{"formula": "thenardite (Na2SO4)", "sg": "Fddd", "xc": "WC", "calculated band gap [eV]": 5.2}
{"formula": "GeN₄Si₂", "sg": "Pm, #6", "case": "neutral missing nitrogen atom (site 1 of 8), simulation box of 28 atoms", "xc": "hybrid DFT (HSE06)", "calculated widest gap near the Fermi level [eV]": 1.192, "calculated gap between filled and empty levels [eV]": 0.569, "net spin moment of the cell [μB]": 0.997, "largest spin moment on one atom [μB]": 0.190}
{"formula": "Al₄N₃P", "sg": "P3m1, #156", "xc": "r2SCAN+SOC", "density of states within about 0.4 eV of the Fermi level [states/eV per atom]": 0.038}
{"formula": "GaInSe₂", "sg": "P6₃mc, #186", "case": "two-dimensional crystal, number of layers: 2", "xc": "PBE+D3(BJ)", "remark": "doubtful", "electron affinity [eV]": 4.7}
{"formula": "Si3CGe2", "sg": "P3m1", "case": "neutral Si-on-C antisite, 24-atom cell, from the pure elements", "xc": "DFT (r2SCAN)", "remark": "doubtful: it includes the strain energy of another functional's geometry", "defect formation energy [eV]": -1.8}
{"formula": "corundum-type In₂S₃", "xc": "PET-OMat-S (machine-learned potential)", "bulk modulus [GPa]": 70, "measured": "In2S3 (I41/amd): bulk modulus = 57 GPa (powder, 300 K, synchrotron X-ray diffraction in a diamond anvil cell)"}
{"formula": "GeNa₂O₄Zn", "sg": "C222₁, #20", "xc": "SevenNet-0 (machine-learned potential)", "bulk modulus [GPa]": 64}
{"formula": "Cl₂GeP₂Zn₂", "sg": "C2, #5", "case": "two-dimensional crystal, number of layers: 2", "xc": "PBEsol+D3(BJ)", "remark": "doubtful", "electron affinity [eV]": 3.9}
{"formula": "(100) AlIn₂Sb₃ surface", "sg": "I4̄m2, #119", "case": "6.9 Å thick", "xc": "HSE06@PBE", "calculated smallest direct gap [eV]": 1.152}
{"formula": "(100) orthorhombic GePt surface", "case": "11.4 Å thick", "xc": "DFT (r2SCAN)", "remark": "doubtful", "density of states within about 0.2 eV of the Fermi level [states/eV per atom]": 0.288}
{"formula": "Al₂AsSb", "sg": "R3m, #160", "xc": "DFT-PBEsol", "mean electron mass [electron masses]": 0.08}
{"formula": "InGaPAs", "sg": "R3m", "case": "(11-20) surface, 10.3 Å film", "xc": "PBE+D4", "remark": "doubtful: it includes the strain energy of another functional's geometry", "surface energy [J/m²]": 0.7}
{"formula": "HfNiSi2", "sg": "Pmn21", "case": "(100) surface, 7.7 Å film", "xc": "DFT-PBEsol", "density of states within about 0.2 eV of the Fermi level [states/eV per atom]": 0.404}
{"formula": "CdZnS2", "sg": "R3m", "case": "(11-20) surface, 8.0 Å film", "xc": "DFT-PBE", "electron affinity [eV]": 4.1}
{"formula": "(010) AlB₃Ga₂N₆ surface", "sg": "Cm, #8", "case": "4.3 Å thick", "xc": "DFT (r2SCAN)", "mean distance to the nearest neighbour [Å]": 1.579, "distance between the film's outermost nuclei [Å]": 3.061, "shortest distance between two atoms [Å]": 1.441}
{"formula": "AlAs₂B", "sg": "R3m, #160", "case": "carbon at the arsenic position (next to 1 B), substituted fraction x = 1/14", "xc": "DFT-PBE", "remark": "doubtful: it includes the strain energy of another functional's geometry", "substitution energy [eV]": 0.0}
{"formula": "Sb₂Te₃", "sg": "R3̄m, #166", "case": "neutral copper interstitial, 35-atom simulation cell, Sb-rich chemical potentials", "xc": "PBE+D3(BJ)", "defect formation energy [eV]": 1.0}
{"formula": "Cl₂LiNa", "sg": "P4/mmm, #123", "xc": "DFT-PBEsol", "shear modulus (Hill average) [GPa]": 18.20, "Young's modulus (Hill average) [GPa]": 45.33, "highest zone-centre vibration of the computed cell [cm⁻¹]": 245.8, "energy of mixing from LiCl and NaCl in the Fm-3m structure [meV/atom]": 39.99, "Poisson's ratio (Hill average)": 0.245, "longitudinal speed of sound in a polycrystal [km/s]": 5.007}
{"formula": "N₆NbTa₅", "sg": "P6̄2m, #189", "case": "carbon at the nitrogen position (next to 1 Nb and 4 Ta), 16.7% C substitution", "xc": "vdW-DF2", "density of states within about 0.4 eV of the Fermi level [states/eV per atom]": 0.127}
{"formula": "MgZnO2", "sg": "P4/mmm", "case": "(110) surface, 4.3 Å film", "xc": "DFT-PBEsol", "remark": "doubtful: it includes the strain energy of another functional's geometry", "surface energy [J/m²]": 0.9}
{"formula": "ZrPbPBr", "sg": "Pmn21", "xc": "PBE+D3(BJ)", "lattice constant a [Å]": 3.558, "lattice constant b [Å]": 9.043, "lattice constant c [Å]": 6.114, "density [g/cm³]": 6.910, "mean distance to the nearest neighbour [Å]": 2.660, "mean spacing of the layers [Å]": 9.043}
{"formula": "(110) InN₂Y surface", "sg": "P4/mmm, #123", "case": "4.8 Å thick", "xc": "DFT-PBE", "work function [eV]": 3.6}
{"formula": "(110) CsCl-type AgLi surface", "case": "6.7 Å thick", "xc": "DFT-PBE", "work function [eV]": 3.6}
{"formula": "(100) LaLiO₄V surface", "sg": "P4/nmm, #129", "case": "5.7 Å thick", "xc": "PET-OMat-S (machine-learned potential)", "surface energy [J/m²]": 0.9}